Computed values

| compound | space group | system | functional | remark | result | lab value |
|---|---|---|---|---|---|---|
| PbZnSeTe | No. 160 | - | SevenNet-0 (machine-learned potential) | doubtful: the cell is unstable against strain in DFT | c44 3.50 GPa; ν (Hill average) 0.408; longitudinal wave speed c_L in a polycrystal 2.647 km s⁻¹; S-wave velocity of the polycrystalline material 1.044 km s⁻¹; Debye temperature from elastic wave velocities 108.6 K | - |
| Ga4SbP4As | No. 160 | - | GFN1-xTB (tight binding) | - | volume 24 Å³/atom | - |
| spinel MgIn2S4 | - | - | MACE-MPA-0 (machine-learned potential) | - | heat of formation -0.8 eV atom⁻¹ | - |
| CdGeAs2 | Amm2 | - | PBE | - | volume 27 Å³/atom | - |
| CsAu3AsCl | No. 156 | - | PET-MAD-S 1.6+D3(BJ) (machine-learned potential) | doubtful: it relaxed to a cell whose proportions differ from the given one's by over 8% | volume 29 Å³/atom | - |
| Ta | No. 225 | - | PBEsol | - | volume 18 Å³/atom | Ta (P-421m): volume 18.34 Å³/atom (diffraction) |
| ZrSi3O8 | No. 160 | on the lattice of GeSi3O8 | PBEsol | - | mean nearest-neighbour distance 1.587 Å; average distance from the Zr site to its 4 nearest neighbors 1.851 Å | - |
| zinc blende MgSe | - | - | r2SCAN | - | ν (Hill average) 0.341; longitudinal wave speed c_L in a polycrystal 4.762 km s⁻¹; S-wave velocity of the polycrystalline material 2.340 km s⁻¹; Debye temperature from elastic wave velocities 263.4 K | - |
| chromium niobium oxide CrNbO4 | No. 65 | spins alternating (001) planes | r2SCAN | - | net spin moment 0.0 μ_B/atom | - |
| molybdenum ruthenium silicide MoRuSi | No. 216 | on the lattice of MoCoSi | PET-OMat-S (machine-learned potential) | - | B_0 369 GPa | - |
| NbW2ReS8 | Pmm2 | - | GFN1-xTB (tight binding) | doubtful: it relaxed to a cell whose proportions differ from the given one's by over 8%; without LO-TO splitting | highest phonon wavenumber at q = 0 (without LO–TO splitting) 447 cm-1 | - |
| lithium copper oxide LiCuO2 | No. 12 | at 10 GPa | PBEsol | - | volume 8 Å³/atom | - |